Simulation summary

KVCl6 (F-43m), (110) surface, 17.0 Å film | HSE06 | electron affinity: 6.2 eV
FePd5 (Cmmm), (010) surface, 17.2 Å film | r2SCAN | work function: 4.8 eV
(110)-oriented Pt4AgZn5 surface (P4/mmm), thickness t = 8.0 Å | LDA | density of states within about 0.2 eV of the Fermi level: 0.382 states/eV per atom
Ag2CdP2S6 (C2/c), sheet, layer number N = 1 | rVV10 | calculated smallest direct gap: 1.819 eV; vs experiment: bulk Ag2CdP2S6 (C2/c): band gap = 2.49 eV (298 K, diffuse reflectance)
Mg2NiO4 (Imma), Cu atom occupying a Ni lattice site, site fraction 1/4 | PBEsol (remark: doubtful: the moment doesn't fit the electron count, so bands are partly filled on this k-mesh) | net spin moment of the cell: 0.788 μB | largest spin moment on one atom: 0.319 μB
CaCu2O3 (Pmmn), Pb substituting for Cu, 1 in 16 | BEEF-vdW (remark: doubtful: it includes the strain energy of another functional's geometry) | substitution energy: 0.1 eV
PbSi2Ge2O9 (Ama2) | PBEsol | mean electron mass: 0.83 m_e
(10-10)-oriented SnHgS2 surface (P-3m1), thickness t = 12.6 Å | SOGGA (remark: doubtful: it includes the strain energy of another functional's geometry) | surface energy: 0.3 J/m2
CuAl2-type Ta2Ni | r2SCAN | density of states within about 0.4 eV of the Fermi level: 0.833 states/eV per atom | shear modulus (Hill average): 98.97 GPa | Young's modulus (Hill average): 259.9 GPa | elastic constant C11: 358.3 GPa | elastic constant C12: 197.8 GPa | elastic constant C13: 140.1 GPa
CaMgAuIn, (110) film, around 12 Å in thickness, indices relative to the ordered structure's axes, outermost In exchanged for Zn | PBEsol | mean distance to the nearest neighbour: 2.762 Å | height between the outermost atoms: 10.85 Å | distance from a replaced site to the nearest atom of the rest of the film: 2.575 Å
germanium monotelluride (GeTe), Se atom occupying a Te lattice site in a sheet, 6.25% Se doping | HSE06 (remark: doubtful) | electron affinity: 3.4 eV
SrPtCuZn (R3m), Hg substituting for Zn, 1 in 8 | PBEsol | substitution energy: 0.5 eV